Simulation summary

At the GGA-PBEsol level, InSnBi (Pnma) shows a formation energy of 0.04 eV/atom. At the r²SCAN level, Mo$_{2}$Au (I4/mmm) (under 5 GPa) shows a change in volume of -1.968 %. According to HSE, CdPb$_{2}$SnTe$_{3}$S (Pm) (remark: doubtful: it includes the strain energy of another functional's geometry) has a formation energy of -0.40 eV/atom. At the HSE level, Hf6CuTe2 (P-62m) shows a density of states within about 0.2 eV of the Fermi level of 0.322 states/eV per atom. According to DFT-LDA, Hf$_{2}$NbS$_{5}$Te (Cm) has a density of states within about 0.2 eV of the Fermi level of 0.405 states/eV per atom. According to SevenNet-0 (machine-learned potential), Y3PdNiCuSi3 (P-6) has a bulk modulus of 99 GPa. According to TM, ZrNi$_{2}$Si$_{2}$ (I4/mmm) ((001) in-plane biaxial strain of -1%) has a volume of 13.3 Å³/atom. When unstrained ZrNi2Si2 (I4/mmm) is measured, the volume is 13.61 Å³/atom (diffraction). At the GGA-PBEsol level, Pt$_{2}$Co$_{3}$In$_{3}$ (P$\bar{6}$2m) shows a density of states within about 0.2 eV of the Fermi level of 0.895 states/eV per atom, a spin polarisation near the Fermi level of -77.61 % and a largest spin moment on one atom of 1.267 μB. At the HSE level, Be$_{3}$HgTe$_{4}$ (P$\bar{4}$3m) shows a computed smallest direct gap of 1.704 eV, a hole mass (harmonic mean over directions) of 0.275 m_e, a shear modulus (Hill average) of 30.76 GPa, a Young's modulus (Hill average) of 77.82 GPa, an elastic constant C11 of 85.65 GPa and an elastic constant C12 of 39.96 GPa. At the r²SCAN level, Mg$_{2}$Hg$_{3}$Se$_{5}$ (I$\bar{4}$m2) shows an onset of strong absorption (10 per μm) of 2.108 eV, a reflectance at 589 nm of 26.48 %, a refractive index at 589 nm of 3.040, an extinction coefficient at 589 nm of 0.465, a refractive index at 193 nm of 2.159 and an extinction coefficient at 193 nm of 1.767. At the PBE+U level, BaGdMn4O7 (Cmc21) shows a lattice constant a of 6.459 Å, a lattice constant b of 11.59 Å and a lattice constant c of 10.73 Å. At the HSE level, Ba$_{2}$CuSi$_{2}$O$_{7}$ (P$\bar{4}$2$_{1}$m) (under 2 GPa) shows a magnetic moment of 0.08 μB/atom.